We ran r2SCAN on NaFeGeO4 in P213 and found that its maximum site-projected spin moment is 4.060 μB.
We ran PET-OMat-S+D3(BJ) (machine-learned potential) on the aluminum molybdenum oxide Al$_6$MoO$_{12}$ in #148 (remark: without LO-TO splitting) and found that its ω$_{max}$(Γ) is 832 cm⁻¹.
We ran PET-OMat-S (machine-learned potential) on corundum-type Ti$_2$O$_3$ and found that its average volume per atom is 10.6 Å3/atom. Measurements on Ti2O3 (R-3c) find a volume of 10.53 Å³/atom (diffraction).
When ZrSi2Ge3 in P3m1 is calculated with PBE, the average volume per atom is 24.2 Å3/atom.
When Ta5Pt3Si8 in Pm is calculated with r2SCAN, the computed electronic band gap is 0.00 eV.
When O3-type NaCrO$_2$ (uniaxial ε_[1$\bar{1}$00] = -3%, ε$_⊥$ = 0) is calculated with PBEsol (remark: not the ground state), the average nearest-neighbor distance is 2.058 angstrom, the shortest Cr–neighbor distance in the first coordination shell is 1.977 angstrom and the first-shell Cr bond distance (max.) is 1.999 angstrom.
When Ga$_2$Al$_2$N$_3$As in #6 (uniaxial strain ε = +1% along [100]) is calculated with PBEsol, the average volume per atom is 13.4 Å3/atom.
We ran PBEsol on the lithium iron sulfide LiFeS$_2$ in #12 (remark: not the ground state) and found that its maximum site-projected spin moment is 0.986 μB.
When hexagonal WSi2 in P6222 is calculated with PET-OMat-S (machine-learned potential), the Hill-averaged shear modulus G$_H$ is 129.8 GPa, the isotropic Young's modulus in the Voigt–Reuss–Hill (VRH) scheme is 324.1 GPa, the elastic constant C$_{11}$ is 395.9 GPa, the elastic constant C$_{12}$ is 84.33 GPa, the elastic constant C$_{13}$ is 150.7 GPa and the elastic constant C$_{33}$ is 368.9 GPa. In the lab, WSi2 (I4/mmm) shows a shear modulus of 204 GPa. In the lab, WSi2 (tetragonal, I4/mmm) shows a Young's modulus of 438 GPa.
We ran PET-OMat-S (machine-learned potential) on PbCdSTe in #123 (1 GPa) and found that its average volume per atom is 28.2 Å3/atom.
We ran LDA on layered perovskite Sr$_2$MoO$_4$ (at the lattice parameters of Sr$_2$SnO$_4$) and found that its electronic density of states near the Fermi level (within about 0.2 eV) is 0.475 states/eV per atom, its spin polarisation in the vicinity of the Fermi level is 3.03 % and its maximum site-projected spin moment is 0.652 μB.
We ran PBE+U on Pb$_2$Mn$_2$Si$_2$O$_9$ in #20 and found that its total magnetic moment per atom is 0.53 μB per atom.
We ran LDA on the Bi-Pd compound Bi$_2$Pd in #139 (ε$_{biax}$ = +2.4% in the (001) plane) (remark: without LO-TO splitting) and found that its ω$_{max}$(Γ) is 107 cm⁻¹.
We ran LDA on a sheet of HfSSe and found that its valence band maximum below the vacuum level is 5.89 eV.
We ran PBE on the cadmium zinc telluride CdZnTe$_2$ in #160 and found that its average volume per atom is 32.9 Å3/atom.
We ran RPBE on the Li-Ca-Zn compound LiCaZn$_2$ in #216 and found that its lowest optical phonon frequency at Γ (imaginary shown as negative) is 141.6 cm⁻¹.
We ran HSE06@PBE on vacancy-ordered double perovskite Cs$_2$TeCl$_6$ (ε$_{biax}$ = +2% in the (001) plane) and found that its computed electronic band gap is 3.43 eV. In the lab, unstrained Cs2TeCl6 (Fm-3m) shows an optical gap of 3.15 eV (powder, 300 K, UV-vis absorption).
We ran PBEsol on TiOF in #166 (ε$_{biax}$ = -1% in the (0001) plane) and found that its unit cell dimension a is 3.413 angstrom, its unit-cell parameter c is 17.61 angstrom, its theoretical density is 4.649 g cm⁻³, its average nearest-neighbor distance is 2.088 angstrom, its shortest O–neighbor distance in the first coordination shell is 2.025 angstrom and its first-shell O bond distance (max.) is 2.033 angstrom. Measurements on unstrained TiOF (rutile, P42/mnm) find a density of 4.22 g/cm³ (X-ray density, X-ray cell).
We ran PBE+D3(BJ) on NbSSe in #187 (uniaxial strain ε = +1% along [1$\bar{1}$00]) (remark: doubtful: the differences between the cells may be largely numerical noise or rounding) and found that its electronic density of states near the Fermi level (within about 0.2 eV) is 0.901 states/eV per atom.
When the Mn-Fe-Ni compound MnFe$_2$Ni$_9$ in #65 (9 GPa) is calculated with r2SCAN, the electronic density of states near the Fermi level (within about 0.4 eV) is 0.523 states/eV per atom, the spin polarisation in the vicinity of the Fermi level is -45.84 % and the maximum site-projected spin moment is 3.542 μB.
When the cesium manganese chloride CsMnCl$_3$ in #166 is calculated with PET-OMat-S (machine-learned potential) (remark: not the ground state), the average volume per atom is 29.2 Å3/atom. In experiments on CsMnCl3 (R-3m), the volume is 27.94 Å³/atom (diffraction).
When the zirconium boride ZrB$_2$ in #191 (at the lattice parameters of TaB$_2$) is calculated with PBEsol, the electronic density of states near the Fermi level (within about 0.2 eV) is 0.099 states/eV per atom, the Hill-averaged shear modulus G$_H$ is 313.8 GPa, the isotropic Young's modulus in the Voigt–Reuss–Hill (VRH) scheme is 736.8 GPa, the elastic constant C$_{11}$ is 772.6 GPa, the elastic constant C$_{12}$ is 112.0 GPa and the elastic constant C$_{13}$ is 242.7 GPa. Experiment gives unstrained ZrB2 (P6/mmm) a shear modulus of 221 GPa, a Young's modulus of 450 GPa (ceramic), a C11 of 567.8 GPa (single crystal, 300 K) and a C12 of 56.9 GPa (single crystal, 300 K). Experiment gives unstrained ZrB2 (hexagonal, P6/mmm) a C13 of 121 GPa.
We ran MS2 on Hf3ZrO8 in P-4m2 (+2.4% biaxial strain in the (001) plane) (remark: doubtful) and found that its directionally averaged hole effective mass (harmonic mean) is 1.387 m₀.
We ran PBE+D3(BJ) on c-BP and found that its average volume per atom is 11.4 Å3/atom. In experiments on it, the volume is 11.77 Å³/atom (diffraction).
We ran GFN1-xTB (tight binding) on the tungsten molybdenum selenide W$_3$MoSe$_8$ in #44 ((010) in-plane biaxial strain of -4.5%, no out-of-plane cell relaxation) and found that its computed lowest direct band-gap energy E$_{dir}$ is 1.111 eV.
When Ga$_2$PAs in #8 is calculated with vdW-DF, the computed electronic band gap is 0.86 eV. Measurements on GaP0.5As0.5 (alloy, F-43m) find a band gap of 2.05 eV.
We ran MEAM (force field) on omega-phase Ti and found that its average volume per atom is 17.5 Å3/atom. In the lab, Ti (P63/mmc) shows a volume of 17.66 Å³/atom (diffraction).
When Sn$_2$SSe$_3$ in #164 (ordered, space group P$\bar{3}$m1, 25% unlike pairs) is calculated with PBE+D3(BJ), the theoretical density is 5.676 g cm⁻³, the average nearest-neighbor distance is 2.689 angstrom, the unit cell dimension a is 3.801 angstrom and the unit-cell parameter c is 23.68 angstrom.
When the Mo-Pt-Pd compound Mo$_2$Pt$_3$Pd in #25 is calculated with vdW-DF2, the average volume per atom is 16.7 Å3/atom.
When the strontium zinc antimonide SrZn$_2$Sb$_2$ in #164 is calculated with WC, the electronic density of states near the Fermi level (within about 0.2 eV) is 0.041 states/eV per atom.
We ran HSE06 on the lanthanum scandium aluminum oxide La$_2$ScAlO$_6$ in #87 and found that its computed lowest direct band-gap energy E$_{dir}$ is 4.931 eV.
We ran PET-OMAD-S (machine-learned potential) on Mg$_2$Zn$_3$S$_4$Se in #160 and found that its bulk modulus B$_0$ is 64 GPa.